Simulation summary

* elemental antimony (Sb) in I4/mmm: MN15-L calculated electronic band gap 0.00 eV [observed: Sb (amorphous): band gap 0.1 eV]
* osbornite (titanium mononitride): DFT-LDA volume per atom 9.1 Å^3/atom [observed: volume 9.51 Å³/atom (diffraction)]